Simulation summary

PtSCl2 (P-1, triclinic), +2.4% biaxial strain in the (100) plane, other dimensions held
functional: HSE06 hybrid DFT
theoretical direct band gap: 2.987 eV

Rb2TiWN4 (I-4, tetragonal), -1% biaxial strain in the (001) plane
functional: DFT (PBEsol)
theoretical direct band gap: 1.906 eV

In2TiSe3 (P2_1/m, monoclinic), on the lattice of In2HfSe3
functional: HSE06 hybrid DFT
theoretical direct band gap: 0.463 eV

Ca2SnO4 (Pbam), -1.5% biaxial strain in the (010) plane
functional: HSEsol
theoretical direct band gap: 4.604 eV
lab value: unstrained Ca2SnO4 (Pbam): band gap = 5.05 eV

YLuO3 (Pnma, orthorhombic), -1.5% biaxial strain in the (100) plane
functional: PBE0
theoretical direct band gap: 6.973 eV

Si2H2Cl4 (P21/c)
functional: GW (G0W0 from r2SCAN)
theoretical direct band gap: 7.400 eV

stannite Cu2HgSiTe4 (I-42m, tetragonal)
functional: HSE06 hybrid DFT
theoretical direct band gap: 0.872 eV

GeClBr (C2/m, monoclinic), at 6 GPa
functional: GAM
theoretical direct band gap: 2.155 eV

ScGe2BiTe5 (P3m1, trigonal), -3% biaxial strain in the (0001) plane, other dimensions held
functional: r2SCAN+rVV10
theoretical direct band gap: 0.562 eV

H8NC3Cl (P21/c), +2.4% uniaxial strain along [010], other dimensions held
functional: r2SCAN meta-GGA
theoretical direct band gap: 6.176 eV

Ca2CdPSb (Cmc2_1, orthorhombic), +1% uniaxial strain along [100]
functional: DFT (PBEsol)
theoretical direct band gap: 0.803 eV

La6Mn2InGaS14 (P3, trigonal), spins alternating (0001) planes
functional: HISS
theoretical direct band gap: 3.744 eV
highest spin magnetic moment among all atomic sites: 4.545 μ_B
E − EFM (FM-initialized reference): -52.27 meV per Mn atom

Mg4Ge3Se5Te2 (R3m, rhombohedral)
functional: DFT (PBEsol)
theoretical direct band gap: 0.880 eV

Cd3HgS4 (Pmm2, orthorhombic)
functional: SCAN
theoretical direct band gap: 0.909 eV

SiC (P3m1, trigonal), -2% biaxial strain in the (11-20) plane
functional: r2SCAN50
theoretical direct band gap: 6.585 eV
lab value: unstrained SiC (cubic, F-43m): smallest direct gap = 6.0 eV (300 K)

LiBa2CuSb2 (P-6m2, hexagonal)
functional: evGW@r2SCAN
theoretical direct band gap: 1.126 eV

PdTeO3 (P2_1/m, monoclinic), +1% biaxial strain in the (001) plane
functional: evGW0@PBEsol
theoretical direct band gap: 2.080 eV
median photon energy of the optical transitions: 6.566 eV

Sb4Ta2O11 (P-1), +1.5% biaxial strain in the (001) plane
functional: AM05
theoretical direct band gap: 2.665 eV

Ca2Sb2O7 (P2_1, monoclinic)
functional: DFT-LDA
theoretical direct band gap: 0.726 eV

MgC2 (P42/mnm), +1.5% biaxial strain in the (110) plane, other dimensions held
functional: r2SCAN50
theoretical direct band gap: 6.687 eV

hexagonal La2O2S (P-3m1), -1% uniaxial strain along [1-100]
functional: r2SCAN meta-GGA
theoretical direct band gap: 3.552 eV

In6GaAs7 (R3, rhombohedral), on the lattice of In6GaP7
functional: DFT-LDA
theoretical direct band gap: 0.380 eV

C18H16S2 (P2_1/c, monoclinic)
functional: SCC-DFTB+LJ (tight binding)
theoretical direct band gap: 2.710 eV

ScZn3AlO6 (R3m, rhombohedral)
functional: r2SCAN-L
theoretical direct band gap: 2.280 eV

AgH4C2N3Se2 (P2_1/c, monoclinic), on the lattice of AgH4C2N3S2
functional: HSE06+D3(BJ)
theoretical direct band gap: 3.022 eV

ZrTiO4 (Pmmm), -2.4% uniaxial strain along [010]
functional: PBE0
theoretical direct band gap: 4.205 eV
lab value: unstrained ZrTiO4 (alloy, Pbcn): band gap = 3.65 eV (diffuse reflectance at room temperature)

Tl2Cu2ZrSe4 (C2/m, monoclinic)
functional: PBEsol0
theoretical direct band gap: 1.449 eV

orthorhombic CdP2
functional: HSE06 hybrid DFT
theoretical direct band gap: 2.461 eV
hole conductivity effective mass (directional harmonic mean): 0.554 mₑ
lab value: CdP2 (P43212): band gap = 2.06 eV (single crystal, 300 K)

Cu2In2S3Te (C2, monoclinic), at 4 GPa
functional: PBE0
theoretical direct band gap: 1.939 eV

C6H10N2O4 (Ibam), at 4.5 GPa
functional: r2SCANh
theoretical direct band gap: 2.234 eV

ferroelectric orthorhombic HfO2
functional: DD-RSH-CAM
theoretical direct band gap: 7.339 eV
lab value: HfO2 (monoclinic, P21/c): smallest direct gap = 5.61 eV (powder, 300 K, diffuse reflectance)

C26H12F6P2S4 (P-1, triclinic)
functional: r2SCANh
theoretical direct band gap: 1.733 eV